Computed values

Compound & Space group & Method & Result & observed \\
\hline
Ti$_3$MoCo$_2$Si$_2$Ge & Pm, monoclinic & r2SCAN+rVV10 & mean atomic volume 14 Å3/atom & - \\
Ca$_2$C$_3$ & Pnnm, orthorhombic & PET-MAD-S 1.6 (machine-learned potential) & B$_0$ 70 GPa & Ca2C3 (monoclinic C2/m): bulk modulus 84 GPa (synchrotron powder XRD on decompression) \\